Calculated properties

| compound | symmetry | experiment | theory | shear modulus [GPa] | Young's modulus E [GPa] |
|---|---|---|---|---|---|
| perovskite CaNiH₃ | - | - | r²SCAN | 60 | 151 |
| Fe₃Ni₃P₂ | C2, monoclinic | - | r²SCAN | 74 | 197 |
| SrPbLa₂Ni₂Ru₂O₁₂ | P1̄, triclinic | - | r²SCAN | 50 | 137 |
| AgAlO₂ | P31m, trigonal | - | r²SCAN | 33 | 86 |
| MgSiO₃ | C2/m, monoclinic | MgSiO3 (bridgmanite (perovskite)): shear modulus 175 GPa (polycrystal, 298 K, Brillouin scattering); MgSiO3 (phase not stated): Young's modulus 90 GPa (ceramic) | r²SCAN | 77 | 202 |
| NiPtAl | Pnma, orthorhombic | - | r²SCAN | 62 | 169 |
| BNO₄ | P2₁, monoclinic | - | r2SCAN+rVV10 | 11 | 26 |
| chalcopyrite CuAlSe₂ | - | - | r²SCAN | 32 | 83 |
| Zn₃Te₂Se | Cc, monoclinic | - | r2SCAN+rVV10 | 27 | 69 |
| SrLaFe4Si4 | P4/mmm | - | r²SCAN | 58 | 139 |
| CuSbSe₂ | P3m1, trigonal | CuSbSe2 (Pnma): Young's modulus 53 GPa | r2SCAN+rVV10 | 25 | 67 |
| As | R3̄m, rhombohedral | As (α-As, R-3m): Young's modulus 22 GPa | r2SCAN+rVV10 | 16 | 41 |
| Cs2SrFeI5F | Cm | - | r2SCAN+U | 10 | 25 |
| Y₂Be₂ZrO₇ | C2/c, monoclinic | - | r²SCAN | 74 | 191 |
| PtSe | R-3m | - | r²SCAN | 26 | 68 |
| MgScZrN₃ | R3m, rhombohedral | - | r²SCAN | 88 | 229 |
| Re₅Tc₄Ge | Amm2, orthorhombic | - | r²SCAN | 116 | 311 |
| chalcopyrite CuAlTe₂ | - | - | r2SCAN+rVV10 | 27 | 70 |
| V₂Al₅C₅ | P6₃/mmc, hexagonal | - | r²SCAN | 131 | 314 |
| TaMo₂O₆ | Pna2₁, orthorhombic | - | r2SCAN+U | 77 | 206 |
| Pt2Al3Si | R3m | - | r²SCAN | 36 | 101 |
| La₁₂Ni₇ | Im3̄, cubic | - | r²SCAN | 9 | 24 |
| Fe₃O₄ | C2/m, monoclinic | Fe3O4 (cubic, Fd-3m): Young's modulus 230 GPa (polycrystal, 293 K, isotropic average from single-crystal data); Fe3O4 (magnetite, inverse spinel, Fd-3m): shear modulus 60.3 GPa (single crystal, Voigt-Reuss-Hill average from single-crystal constants, GHz ultrasonic interferometry) | r2SCAN+U | 66 | 177 |
| MnCuP | P6̄2m, hexagonal | - | r²SCAN | 41 | 109 |
| Ca₂Mg₄NiS₇ | R3̄m, rhombohedral | - | r²SCAN | 51 | 125 |
| K₂TlBi₂F₁₀ | P2₁/c, monoclinic | - | r²SCAN | 19 | 48 |
| In₁₂P₁₀S₃ | R3, rhombohedral | - | r2SCAN+rVV10 | 28 | 72 |
| Mn₂FeSn | P4/mmm, tetragonal | - | r²SCAN | 52 | 132 |
| YFe₂Al₂C | P4/mmm, tetragonal | - | GGA-PBEsol | 118 | 286 |
| LiMgMn₂Ge₂ | P4mm, tetragonal | - | r²SCAN | 35 | 86 |
| BeB₁₀C₄ | C2, monoclinic | - | r²SCAN | 215 | 491 |
| TiMoBe₄ | P6₃/mmc, hexagonal | - | r²SCAN | 132 | 312 |